DFT results

Measurements on ZnS (F-43m) find a volume of 19.09 Å³/atom (diffraction).
Q: What does RPBE give for zincblende ZnS?
A: The volume is 20.9 A^3/atom.